At the PBEsol level, GaAl2As3 (P3m1) (+1.6% uniaxial strain along [1-100], other dimensions held) shows a calculated smallest valence-to-conduction band gap at the same k-point of 0.899 eV. According to HSE03, Al3O6Sc (No. 146) (uniaxial strain ∥ [0001]: +1.2%) has a calculated smallest valence-to-conduction band gap at the same k-point of 7.085 eV. At the PBE level, ordered Cs0.5Li0.5AuCl3 (No. 119) (under 1.5 GPa pressure) (remark: doubtful: the gap is so narrow that the bands may be crossed or inverted) shows a calculated smallest valence-to-conduction band gap at the same k-point of 0.210 eV. At the GW (G₀W₀@PBE) level, Cl2INa3 (No. 187) shows a calculated smallest valence-to-conduction band gap at the same k-point of 4.628 eV. At the HSEsol level, a sheet of HfS2 shows a calculated smallest valence-to-conduction band gap at the same k-point of 2.929 eV. Measurements on unstrained InTe (tetragonal TlSe-type, I4/mcm) find a band gap of 0.4 eV (77 K, scanning tunnelling spectroscopy). According to HSE06@PBE, InTe (C2/m) (-4.5% biaxial strain in the (001) plane) has a calculated smallest valence-to-conduction band gap at the same k-point of 0.897 eV. Experiment gives unstrained NbO6Pb2Sc (alloy, Pm-3m) a band gap of 3.2 eV (optical absorption edge). At the LDA level, NbO6Pb2Sc (No. 25) (uniaxial strain ∥ [010]: -0.8%) shows a calculated smallest valence-to-conduction band gap at the same k-point of 2.162 eV. At the HSE06@PBE level, SSb2Te2 (No. 160) (+1% biaxial strain parallel to (0001), zero out-of-plane strain) shows a calculated smallest valence-to-conduction band gap at the same k-point of 0.656 eV. According to HSE06, CaO6PbTi2 (No. 123) (under 8 GPa pressure) has a calculated smallest valence-to-conduction band gap at the same k-point of 3.449 eV. When unstrained CsSnCl1.5Br1.5 (alloy, Pm-3m) is measured, the band gap is 2.26 eV (diffuse reflectance). At the HSE06@PBE level, ordered CsSnCl1.5Br1.5 (No. 115) (uniaxial strain ∥ [100]: +3.6%) shows a calculated smallest valence-to-conduction band gap at the same k-point of 1.371 eV. According to revPBE+D3(BJ), CdI2-type magnesium iodide (ε_biax = +2% in the (0001) plane) has a calculated smallest valence-to-conduction band gap at the same k-point of 3.635 eV. According to HSE06, Sc2BiO4Br (P4/mmm) has a calculated smallest valence-to-conduction band gap at the same k-point of 3.590 eV. Measurements on BaTiO3 (Pm-3m) find a band gap of 3.41 eV (thermal gap from high-temperature equilibrium conductivity (above 600 C), conductivity minimum vs PO2). According to GW (G₀W₀@LDA), cubic perovskite barium titanate has a calculated smallest valence-to-conduction band gap at the same k-point of 3.289 eV. According to GW (G₀W₀@PBE), SnSiO4 (Cmmm) (-2% biaxial strain in the (001) plane) has a calculated smallest valence-to-conduction band gap at the same k-point of 4.543 eV. At the r²SCAN+rVV10 level, Al4N5Y (No. 139) shows a calculated smallest valence-to-conduction band gap at the same k-point of 1.149 eV. According to PBE0@PBE, a freestanding sheet of molybdenum trioxide (MoO3) (biaxial strain ε_∥ = +3%) has a calculated smallest valence-to-conduction band gap at the same k-point of 5.331 eV. At the PBE0@PBE level, zirconium tetraiodide (ZrI4) (No. 15) shows a calculated smallest valence-to-conduction band gap at the same k-point of 3.591 eV. Experiment gives In2O3 (cubic, Ia-3) a band gap of 2.8 eV. At the PBE level, indium oxide (In2O3) (No. 166) (remark: doubtful: it relaxed to a cell whose proportions differ from the given one's by over 8%) shows a calculated smallest valence-to-conduction band gap at the same k-point of 0.887 eV. At the HSEsol level, CuMgP (No. 62) shows a calculated smallest valence-to-conduction band gap at the same k-point of 1.363 eV. According to HSE06@PBE, BiGe2S5Sb (No. 8) (uniaxial strain ∥ [001]: -1%) has a calculated smallest valence-to-conduction band gap at the same k-point of 0.768 eV. At the WC level, GeSi5 (P3m1) shows a calculated smallest valence-to-conduction band gap at the same k-point of 1.372 eV. At the LDA (VWN) level, SSeZr (No. 156) (using the SnSeS cell parameters) shows a calculated smallest valence-to-conduction band gap at the same k-point of 1.136 eV. At the PBEsol level, ordered In0.5Ga0.5AlO3 (No. 8) shows a calculated smallest valence-to-conduction band gap at the same k-point of 2.186 eV. At the PBE0@PBE level, MgO5Sn2 (No. 63) shows a calculated smallest valence-to-conduction band gap at the same k-point of 4.127 eV. According to HSE06, ClPZr (No. 156) (ε_biax = +2.4% in the (0001) plane) has a calculated smallest valence-to-conduction band gap at the same k-point of 2.635 eV. Experimentally, BaSrTi2O6 (alloy, Pm-3m) has a smallest direct gap of 3.96 eV (film, optical transmittance). At the PBE+U level, BaSrTi2O6 (P4/mmm) (at 6 GPa) shows a calculated smallest valence-to-conduction band gap at the same k-point of 2.447 eV. According to HSE06, Ge5Si (No. 156) has a calculated smallest valence-to-conduction band gap at the same k-point of 1.093 eV. When GaTe0.5Se0.5 (alloy, monoclinic, C2/m) is measured, the band gap is 1.8 eV (nanostructure, photoluminescence). At the HSE06 level, ordered GaTe0.5Se0.5 (No. 187) shows a calculated smallest valence-to-conduction band gap at the same k-point of 0.737 eV. At the LDA level, ordered Sn0.125Si0.375Ge0.5 (No. 215) (ε_biax = -0.75% in the (111) plane) shows a calculated smallest valence-to-conduction band gap at the same k-point of 0.333 eV. At the r2SCAN level, O6Pb2SeTe (No. 6) (-3% axial strain along [010] at fixed cross-section) shows a calculated smallest valence-to-conduction band gap at the same k-point of 2.957 eV. At the GW (G₀W₀@PBE) level, Ag3Cl2Br (P-6m2) shows a calculated smallest valence-to-conduction band gap at the same k-point of 1.910 eV. When GaAl2N3 (alloy, P63mc) is measured, the band gap is 4.87 eV (film, optical transmittance and reflectance). According to HSE06@PBE, GaAl2N3 (P3m1) (-0.5% biaxial strain in the (0001) plane) has a calculated smallest valence-to-conduction band gap at the same k-point of 4.106 eV.